Computed values

Ba$_3$GeS$_4$ (space group #221) was studied in GGA-PBEsol, where its elastic stiffness coefficient c$_{44}$ equals 16.34 GPa, its isotropic Poisson ratio (VRH) equals 0.278, its speed of sound (longitudinal, polycrystalline) equals 4.405 km/s, its transverse wave speed c$_T$ in a polycrystalline solid equals 2.444 km/s and its Debye temperature from elastic constants equals 262.3 K.
CuAu-ordered InGaP$_2$ (space group #115) was studied in GFN1-xTB (tight binding), where its elastic stiffness coefficient c$_{44}$ equals 42.31 GPa, its isotropic Poisson ratio (VRH) equals 0.302, its Vickers hardness predicted by an empirical model equals 4.972 GPa, its speed of sound (longitudinal, polycrystalline) equals 5.226 km/s, its transverse wave speed c$_T$ in a polycrystalline solid equals 2.783 km/s and its Debye temperature from elastic constants equals 320.6 K.
LaYAl2O6 (space group P4/mmm) was studied in SevenNet-0 (machine-learned potential), where its elastic stiffness coefficient c$_{44}$ equals 112.8 GPa, its isotropic Poisson ratio (VRH) equals 0.265, its speed of sound (longitudinal, polycrystalline) equals 7.579 km/s, its transverse wave speed c$_T$ in a polycrystalline solid equals 4.289 km/s and its Debye temperature from elastic constants equals 644.8 K.
CuZnO$_2$ (space group #187) was studied in MACE-MPA-0 (machine-learned potential) (remark: doubtful: the cell is unstable against strain in DFT), where its elastic stiffness coefficient c$_{44}$ equals 51.34 GPa.
Cr3ReSi4 (space group R3) was studied in MACE-MPA-0 (machine-learned potential), where its elastic stiffness coefficient c$_{44}$ equals 129.9 GPa.
Within PET-OMat-S (machine-learned potential), NbSiC2 (space group P63mc) is found to have an elastic stiffness coefficient c$_{44}$ of 42.36 GPa, an isotropic Poisson ratio (VRH) of 0.316, a speed of sound (longitudinal, polycrystalline) of 7.722 km/s, a transverse wave speed c$_T$ in a polycrystalline solid of 4.007 km/s and a Debye temperature from elastic constants of 576.0 K.
Within PET-MAD-S 1.6+D3(BJ) (machine-learned potential), Ga$_2$SeS (space group #186) is found to have an elastic stiffness coefficient c$_{44}$ of 10.05 GPa and an isotropic Poisson ratio (VRH) of 0.252.
Hg5S4Te (space group I-4m2) was studied in Stillinger-Weber (force field), where its elastic stiffness coefficient c$_{44}$ equals 25.74 GPa, its isotropic Poisson ratio (VRH) equals 0.352, its speed of sound (longitudinal, polycrystalline) equals 3.353 km/s, its transverse wave speed c$_T$ in a polycrystalline solid equals 1.601 km/s and its Debye temperature from elastic constants equals 179.6 K.
Within PET-MAD-S 1.6 (machine-learned potential), WMoO$_6$ (space group #123) is found to have an elastic stiffness coefficient c$_{44}$ of 63.24 GPa.
Within PET-OMat-S (machine-learned potential), PtNi3Al4 (space group R3) is found to have an elastic stiffness coefficient c$_{44}$ of 86.59 GPa.
Within PET-OMat-S (machine-learned potential), HfNbN$_2$ (space group #123) is found to have an elastic stiffness coefficient c$_{44}$ of 64.95 GPa, an isotropic Poisson ratio (VRH) of 0.321, a speed of sound (longitudinal, polycrystalline) of 6.181 km/s, a transverse wave speed c$_T$ in a polycrystalline solid of 3.175 km/s and a Debye temperature from elastic constants of 471.2 K.
Within DFT-LDA, vacancy-ordered double perovskite cesium hexachloromolybdate(IV) is found to have an elastic stiffness coefficient c$_{44}$ of 12.30 GPa, a maximum atom-resolved spin moment of 1.773 Bohr magnetons, an isotropic Poisson ratio (VRH) of 0.304, a speed of sound (longitudinal, polycrystalline) of 2.890 km/s, a transverse wave speed c$_T$ in a polycrystalline solid of 1.533 km/s and a Debye temperature from elastic constants of 170.3 K.
When BAs (cubic, F-43m) at ambient pressure is measured, the Poisson's ratio is 0.22. Within rev-vdW-DF2, BAs (space group P63/mmc) (at 3 GPa) is found to have an elastic stiffness coefficient c$_{44}$ of 10.65 GPa and an isotropic Poisson ratio (VRH) of 0.260.
In experiments on Co (Fm-3m), the C44 is 92 GPa (298 K) and the Debye temperature is 410 K (cubic). In experiments on Co (P63/mmc), the transverse speed of sound is 3.1 km/s (293 K). In experiments on Co (cubic close-packed (fcc), nanocrystalline, Fm-3m), the ordered moment is 1.8 μB (film, 21.6 nm, for Co, 300 K, SQUID magnetometry). Within GGA-PBEsol, β-cobalt is found to have an elastic stiffness coefficient c$_{44}$ of 167.1 GPa, a maximum atom-resolved spin moment of 1.669 Bohr magnetons, a transverse wave speed c$_T$ in a polycrystalline solid of 3.542 km/s and a Debye temperature from elastic constants of 537.4 K.
CdZn5S3Se3 (space group P3m1) was studied in MACE-MPA-0 (machine-learned potential), where its elastic stiffness coefficient c$_{44}$ equals 21.65 GPa.
Cs$_2$LiGaBr$_6$ (space group #123) was studied in SevenNet-l3i5 (machine-learned potential), where its elastic stiffness coefficient c$_{44}$ equals 7.64 GPa.